With vdW-DF3-opt1, we obtain for Ni6Ga2N (Fm-3m, cubic) a cell volume per atom of 10.7 A^3/atom.

With PET-OMat-S (machine-learned potential), we obtain for Cu2Fe2Co2Sn3Ge (Pmm2, orthorhombic) a cell volume per atom of 15.1 A^3/atom.

Calculations on HfTi3Pt18In2 (I4mm, tetragonal) with PBEsol yield a cell volume per atom of 15.3 A^3/atom.

Calculations on Sn2S3 (P21/m, monoclinic) with r²SCAN+rVV10 yield a cell volume per atom of 24.2 A^3/atom. As measured, Sn2S3 (Pnma) has a volume of 23.34 Å³/atom (diffraction).

Calculations on TiSi2-type TiGe2 with SevenNet-0 (machine-learned potential) yield a cell volume per atom of 16.2 A^3/atom. Measurements on TiGe2 (Fddd) find a volume of 15.97 Å³/atom (diffraction).

Calculations on Cu4Si2TeSe5 (P1) with HSE06 yield a cell volume per atom of 21.9 A^3/atom.

With LDA, we obtain for In2Al2PSbAs2 (Cmm2, orthorhombic) a cell volume per atom of 25.4 A^3/atom.

With PET-OMat-S (machine-learned potential), we obtain for PdRh3Ni4As2P2 (I4mm, tetragonal) a cell volume per atom of 12.9 A^3/atom.

Calculations on Ta2Co6B (Fm-3m) with r2SCAN yield a cell volume per atom of 11.0 A^3/atom.

With PBEsol, we obtain for LaPd4Al2 (I4/mmm, tetragonal) a cell volume per atom of 16.9 A^3/atom.

With r2SCAN, we obtain for Hf2Bi3Sb3 (Cm, monoclinic) a cell volume per atom of 26.5 A^3/atom.

With PBEsol+D3(BJ), we obtain for Be2AsN3 (Cmc21, orthorhombic) a cell volume per atom of 8.5 A^3/atom.